1. Hf3Zr (Pm-3m): DFT-HSE06 density of states within about 0.2 eV of the Fermi energy 1.153 states/eV per atom, average Fermi velocity 4.235 10⁵ m/s
2. HgSiTe (Pmmn), cell parameters taken from HgSiSe: DFT-PBEsol density of states within about 0.2 eV of the Fermi energy 0.393 states/eV per atom
3. LaNi2Ge2 (I4/mmm): DFT-r2SCAN mass density 7.694 g/cm3, average distance from each atom to its closest neighbor 2.548 angstrom, unit-cell parameter a 4.185 angstrom, cell length c 9.894 angstrom, mean distance between the nickel site and the 4 closest atoms 2.375 angstrom [observed: a = 4.186, c = 9.904 Å (ThCr2Si2-type body-centred tetragonal, 300 K, powder XRD)]
4. HfNbN2 (P-3m1): LAK density of states within about 0.2 eV of the Fermi energy 0.170 states/eV per atom
5. Ca3Ag2Si (P4/mmm): r2SCAN+SOC calculated energy gap 0.00 eV
6. MgCdSe2 (P-4m2): DFT-r2SCAN volume 27.5 Å³/atom
7. ZrTaRh2 (P4/mmm): DFT-r2SCAN lowest zone-center optical phonon frequency (negative if imaginary) 96.27 cm^-1
8. KAsF6 (R-3), -1.5% uniaxial deformation along [0001]: DFT-r2SCAN avg. transverse strain εT 0.229 %